Calculated properties

PBEsol predicts that germanium monosulfide (GeS) in R3m has a cell volume per atom of 19 Å³ per atom. When GeS (Pnma) is measured, the volume is 20.48 Å³/atom (diffraction).

MEAM (force field) gives PdNi6 in Immm (+1.6% biaxial strain in the (010) plane) a cell volume per atom of 12 Å³ per atom.

PET-OMat-S (machine-learned potential) gives BiPbZn2 in Pm (remark: doubtful) a cell volume per atom of 25 Å³ per atom.

Stillinger-Weber (force field) predicts that Zn4TeSSe2 in P3m1 (+1% isotropic strain within the (0001) plane) has a cell volume per atom of 24 Å³ per atom.

PBEsol+D3 predicts that AlGaP2 in Cm (uniaxial strain ε = +1.2% along [010]) has a cell volume per atom of 20 Å³ per atom.

PBE predicts that BiGaO2Te in I4mm has a cell volume per atom of 18 Å³ per atom.

PET-OMat-S (machine-learned potential) gives Mo2K3O7Cl in P63/mmc a cell volume per atom of 19 Å³ per atom.

PBEsol gives CsGeI2Br in Pmmm (uniaxial strain ε = -2% along [100]) a cell volume per atom of 37 Å³ per atom.

PBE+D3(BJ) predicts that VBrCl in Cm has a cell volume per atom of 22 Å³ per atom.

PBE+D3(BJ) gives HfSeTe in P3m1 (uniaxial strain ε = +1.5% along [1-100]) a cell volume per atom of 27 Å³ per atom.

PET-OMat-S (machine-learned potential) gives TiZrN2 in P4/mmm (uniaxial strain ε = +1% along [001]) a cell volume per atom of 11 Å³ per atom.

SCAN predicts that Pb3La in Pm-3m has a cell volume per atom of 30 Å³ per atom. Experiment gives it a volume of 30.16 Å³/atom (diffraction).

PBE gives TiSi2O6 in C2 a cell volume per atom of 15 Å³ per atom.

PBEsol gives LuYSi2O7 in C2 a cell volume per atom of 13 Å³ per atom.

PET-MAD-S 1.6 (machine-learned potential) gives W3MoN4 in Pmm2 a cell volume per atom of 10 Å³ per atom.

PBE+D3(BJ) gives GaB5N4P2 in Cm a cell volume per atom of 12 Å³ per atom.